Within r2SCAN meta-GGA, MnFe$_3$Si$_4$ in R3 is found to have a largest atomic moment of 2.23 μB, a magnetisation of 0.676 T, a size of the spin polarisation at Fermi level of 80 % and a lead of parallel spins over the best other order of 12 meV per magnetic atom.
Within r2SCAN meta-GGA, Mn3FeSi4 in R3 is found to have a largest atomic moment of 2.11 μB, a magnetisation of 0.91 T, a size of the spin polarisation at Fermi level of 53 % and a lead of parallel spins over the best other order of 55 meV per magnetic atom.
ScZr2In in I4/mmm was studied in r2SCAN meta-GGA, where its largest atomic moment equals 0.26 μB, its magnetisation equals 0.00 T, its size of the spin polarisation at Fermi level equals 0.00 % and its lead of parallel spins over the best other order equals -14 meV per magnetic atom.
Within r2SCAN meta-GGA, HfMn$_6$Sn$_6$ in P6/mmm is found to have a largest atomic moment of 3.59 μB, a magnetisation of 0.00 T, a size of the spin polarisation at Fermi level of 0.00 % and a lead of parallel spins over the best other order of -29 meV per magnetic atom. When it is measured, the ordered moment is 2.18 μB (for Mn, at 2 K, by neutron diffraction).
Within r2SCAN meta-GGA, CaEuAgSi$_3$ in Fmmm is found to have a largest atomic moment of 6.78 μB, a magnetisation of 0.00 T, a size of the spin polarisation at Fermi level of 0.00 % and a lead of parallel spins over the best other order of -7 meV per magnetic atom.
Sc$_2$CrC$_3$ in Pbam was studied in r2SCAN meta-GGA, where its largest atomic moment equals 1.04 μB, its magnetisation equals 0.19 T, its size of the spin polarisation at Fermi level equals 15 % and its lead of parallel spins over the best other order equals 6 meV per magnetic atom.
bcc lanthanum metal was studied in r²SCAN+rVV10 (remark: the magnetic order is undecided), where its largest atomic moment equals 0.34 μB, its magnetisation equals 0.17 T, its size of the spin polarisation at Fermi level equals 35 % and its lead of parallel spins over the best other order equals 19 meV per magnetic atom.
Within r2SCAN meta-GGA, GdCuAs$_2$ in P4/nmm is found to have a largest atomic moment of 7.04 μB, a magnetisation of 0.00 T, a size of the spin polarisation at Fermi level of 0.00 % and a lead of parallel spins over the best other order of -4 meV per magnetic atom.
barium plutonate in Pm$\bar{3}$m was studied in r2SCAN meta-GGA, where its largest atomic moment equals 3.60 μB, its magnetisation equals 0.00 T and its lead of parallel spins over the best other order equals -39 meV per magnetic atom.
CaFeAl4 in Pmma was studied in r2SCAN meta-GGA, where its largest atomic moment equals 1.57 μB, its magnetisation equals 0.00 T, its size of the spin polarisation at Fermi level equals 0.00 % and its lead of parallel spins over the best other order equals -12 meV per magnetic atom.
Within r2SCAN meta-GGA, Hf$_2$NiAl$_3$ in R$\bar{3}$m is found to have a largest atomic moment of 0.39 μB, a magnetisation of 0.00 T, a size of the spin polarisation at Fermi level of 0.00 % and a lead of parallel spins over the best other order of -12 meV per magnetic atom.